Computed values

When ZnSnP2 (zinc tin phosphide) (space group No. 115) is calculated with CAM-B3LYP, the computed direct gap Eg,dir is 3.841 eV. In the lab, ZnSnP2 (I-42d) shows a band gap of 1.66 eV. When ordered Ge0.5Si0.5C (space group No. 187) (at 1.5 GPa) is calculated with LDA, the computed direct gap Eg,dir is 1.568 eV. When Cs2Te5 (cesium telluride) (space group No. 12) is calculated with LDA (remark: doubtful: the gap is so narrow that the bands may be crossed or inverted), the computed direct gap Eg,dir is 0.205 eV. We ran DD-r2SCANH on cubic diamond (C) and found that its computed direct gap Eg,dir is 7.165 eV. Experiment gives C (Fd-3m) a smallest direct gap of 7.02 eV (diamond, single crystal, 295 K, type IIb, optical). We ran LDA on Ca2GeSiN4 (space group No. 82) and found that its computed direct gap Eg,dir is 3.754 eV. When TiIrMgAl (space group F-43m) is calculated with LDA, the computed direct gap Eg,dir is 1.230 eV. When Mg2PbGeN4 (space group Pmn21) (on the lattice of Mg2SnGeN4) is calculated with HSE12s, the computed direct gap Eg,dir is 2.208 eV. When Mg2ZnO3 (magnesium zinc oxide) (space group No. 187) (+2% biaxial strain in the (0001) plane, other dimensions held) is calculated with GW (G0W0@r2SCAN), the computed direct gap Eg,dir is 4.440 eV. We ran r2SCAN on post-perovskite MgGeO3 (+1% biaxial strain in the (100) plane) and found that its computed direct gap Eg,dir is 3.560 eV. In experiments on unstrained MgGeO3 (Pbca), the optical gap is 5.68 eV (polycrystal, 295 K, diffuse reflectance). When Zn4O3S (space group I-42m) is calculated with LDA (VWN), the computed direct gap Eg,dir is 0.765 eV. When MgTe (magnesium telluride) (space group No. 166) (+1% biaxial strain in the (0001) plane, other dimensions held) is calculated with HSE06+D3(BJ), the computed direct gap Eg,dir is 2.786 eV. As measured, unstrained MgTe (F-43m) has a band gap of 3.5 eV (quoted in the Experimental column of Table 1). When Mg3N2 (space group P63/mmc) is calculated with LC-ωPBE, the computed direct gap Eg,dir is 7.841 eV. As measured, Mg3N2 (Ia-3) has a band gap of 2.8 eV. We ran HSE06 on NaHI2 (space group No. 140) and found that its computed direct gap Eg,dir is 4.087 eV. We ran HSE06 on BSi2P (space group No. 122) (at 8 GPa) and found that its computed direct gap Eg,dir is 0.915 eV. We ran optPBE-vdW on SiCl3 (space group No. 148) (at 4 GPa) and found that its computed direct gap Eg,dir is 5.022 eV. When ScAl2N3 (scandium aluminum nitride) (space group No. 36) is calculated with DD-r2SCANH, the computed direct gap Eg,dir is 4.948 eV.